{"formula": "tetragonal rutile VO2 (100)", "case": "9.2 Å film", "xc": "LDA", "density of states within about 0.2 eV of the Fermi energy [states/eV per atom]": 0.465, "spin polarisation near the Fermi level [%]": 78.86, "largest atomic spin magnetic moment [μ_B]": 1.313}
{"formula": "Hg2CdS3", "sg": "P3m1, no. 156", "case": "In_Cd defect, 1 in 4", "xc": "PBE", "unit-cell parameter a [Å]": 4.249, "unit cell dimension c [Å]": 10.40, "average distance from the dopant site to its 4 nearest neighbors [Å]": 2.547, "relative variation of the volume per atom [%]": 1.355}
{"formula": "Li2Na2TeSe (11-20)", "sg": "R3m, no. 160", "case": "4.7 Å film", "xc": "PBEsol", "average distance from each atom to its closest neighbor [Å]": 2.676, "distance between the top and bottom atomic planes of the slab [Å]": 3.087, "shortest interatomic distance [Å]": 2.518}
{"formula": "AlGa2P3", "sg": "P3m1, no. 156", "case": "Si_Ga defect (site 2 of 2), 12.5% Si", "xc": "HSE06", "calculated largest energy gap near the Fermi level [eV]": 1.885, "calculated HOMO-LUMO energy gap ΔE_HL [eV]": 0.000}
{"formula": "MgO", "case": "(001)-oriented film, about 8 Å thick", "xc": "HSE06", "IP [eV]": 6.30}
{"formula": "GaAl5As4Sb2", "sg": "Cm, no. 8", "xc": "r2SCAN", "mass per unit volume [g/cm3]": 4.161, "average distance from each atom to its closest neighbor [Å]": 2.490, "unit-cell parameter a [Å]": 7.148, "unit cell dimension b [Å]": 12.39, "unit cell dimension c [Å]": 7.148, "conventional-cell β [degrees]": 109.5}
{"formula": "rock-salt InN", "xc": "PBEsol", "unit-cell parameter a [Å]": 4.640}
{"formula": "Te5Se3", "sg": "I4/mmm", "xc": "PBEsol", "ΔH_f [eV atom⁻¹]": 0.05}
{"formula": "ZrSnS4", "sg": "P2/m", "case": "sheet, 2 layers", "xc": "HSE06", "calculated band gap E_g [eV]": 1.08}
{"formula": "Mg4ZnO5", "sg": "Immm", "xc": "PBE", "remark": "doubtful", "orientationally averaged effective hole mass (harmonic average) [m_e]": 2.250}
{"formula": "cubic ZrN", "case": "P_N defect, 12.5% P", "xc": "PBE", "remark": "doubtful: the k-mesh, or the interpolation on it, may be too coarse", "density of states within about 0.4 eV of the Fermi energy [states/eV per atom]": 0.326}
{"formula": "Al5Ag (001)", "sg": "P2/m, no. 10", "case": "13.9 Å film", "xc": "r2SCAN", "surface energy [J/m^2]": 0.91}
{"formula": "tetragonal WSi2", "sg": "I4/mmm, no. 139", "case": "neutral V_Si defect, under -3.6% of biaxial strain in the (001) plane, 27-atom cell", "xc": "RPBE", "density of states within about 0.4 eV of the Fermi energy [states/eV per atom]": 0.301}
{"formula": "Ga4AlAs4Sb", "sg": "Imm2", "case": "(100) surface, 8.3 Å film", "xc": "PBEsol", "E_vac − E_CBM [eV]": 3.89}
{"formula": "NbWSe2Te2", "sg": "P3m1", "case": "neutral Te-on-Se antisite (next to 3 Nb), 24-atom cell, from the pure elements", "xc": "PET-OMat-S (machine-learned potential)", "remark": "doubtful: it includes the strain energy of another functional's geometry", "E_form [eV]": 0.96}
{"formula": "HfGeTe4", "sg": "Cmc21", "xc": "PET-MAD-S 1.6 (machine-learned potential)", "atomic volume [Å3/atom]": 30.8, "observed": "volume = 29.03 Å³/atom (290 K, diffraction)"}
{"formula": "CuAl (11-20)", "sg": "R-3m, no. 166", "case": "8.2 Å film", "xc": "PBEsol", "surface energy [J/m^2]": 1.36}
{"formula": "Pb2TeS", "sg": "P4/mmm, no. 123", "xc": "PBE", "unit-cell parameter a [Å]": 4.473, "unit cell dimension c [Å]": 6.325, "mass per unit volume [g/cm3]": 7.532, "average distance from each atom to its closest neighbor [Å]": 3.163, "shortest interatomic distance [Å]": 3.163}
{"formula": "TiHfAlCuO6", "sg": "R3, no. 146", "xc": "MACE-MPA-0 (machine-learned potential)", "atomic volume [Å3/atom]": 10.6}
{"formula": "AlNi", "sg": "R-3m, no. 166", "xc": "PET-OMat-S (machine-learned potential)", "atomic volume [Å3/atom]": 12.6, "observed": "AlNi (Pm-3m): volume = 11.96 Å³/atom (diffraction)"}
{"formula": "Gd2O2Se", "sg": "P-3m1, no. 164", "case": "F_O defect, 8.33% F", "xc": "PBEsol", "total magnetization of the cell [μ_B]": 83, "largest atomic spin magnetic moment [μ_B]": 6.746}
{"formula": "Li3Na3Cl4Br2", "sg": "C2/m, no. 12", "xc": "LDA", "remark": "doubtful: it includes the strain energy of another functional's geometry", "mixing enthalpy with respect to Immm Li3Cl2Br and Immm Na3Cl2Br [meV atom⁻¹]": 17.95}
{"formula": "SnGe7", "sg": "P-43m, no. 215", "xc": "LDA", "compression modulus [GPa]": 67}
{"formula": "GaInPAs (11-20)", "sg": "P3m1, no. 156", "case": "8.1 Å film", "xc": "HSE06+D3(BJ)", "calculated band gap E_g [eV]": 2.11}
{"formula": "GeSb2Se4", "sg": "R3m, no. 160", "xc": "rev-vdW-DF2", "unit-cell parameter a [Å]": 4.021, "unit cell dimension c [Å]": 38.97, "mass per unit volume [g/cm3]": 5.768, "average distance from each atom to its closest neighbor [Å]": 2.793, "average layer-to-layer distance [Å]": 12.99}
{"formula": "Zr3S4Se2", "sg": "C2/m, no. 12", "case": "free-standing 2D crystal, 1 layer", "xc": "LDA", "E_vac − E_CBM [eV]": 5.49}
{"formula": "zinc-blende AlP (110)", "sg": "F-43m, no. 216", "case": "7.7 Å film", "xc": "PBE", "IP [eV]": 5.78}
{"formula": "Be2KBO3F2", "sg": "R32, no. 155", "case": "neutral V_F defect, 36-atom cell", "xc": "PBEsol", "average outward displacement of the defect's nearest neighbors [Å]": 0.073, "displacement d_max of the most displaced host atom [Å]": 0.073}
{"formula": "AlSc3N4", "sg": "P-43m, no. 215", "case": "neutral Ar_i defect, 32-atom cell, from the pure elements", "xc": "r2SCAN", "E_form [eV]": 5.74}
{"formula": "CuCoAl2 (110)", "sg": "P4/mmm, no. 123", "case": "4.0 Å film", "xc": "r2SCAN", "WF [eV]": 4.74}
{"formula": "zinc-blende InAs", "sg": "F-43m", "case": "neutral As vacancy, 32-atom cell", "xc": "PBEsol", "average outward displacement of the defect's nearest neighbors [Å]": -0.304, "displacement d_max of the most displaced host atom [Å]": 0.304}
{"formula": "HfSnO4 (100)", "sg": "Cmmm, no. 65", "case": "10.2 Å film", "xc": "HSE06@PBE", "E_vac − E_CBM [eV]": 5.64}